- alpha-As2Te3 (space group C2/m), -3% uniaxial strain along [001]: SevenNet-l3i5+D3(BJ) (machine-learned potential) atomic volume 27.2 Å³ per atom [observed: unstrained As2Te3 (C2/m): volume = 28.45 Å³/atom (diffraction)]
- rhombohedral K2NaAg3Sb2 (space group R-3m): DFT-PBEsol atomic volume 28.8 Å³ per atom